Computed values

calcium cadmium phosphide CaCd2P2 (space group C2/m)
functional: PET-OMAD-S (machine-learned potential)
cell volume per atom: 22 Å³ per atom
measured: CaCd2P2 (P-3m1): volume = 22.28 Å³/atom (diffraction)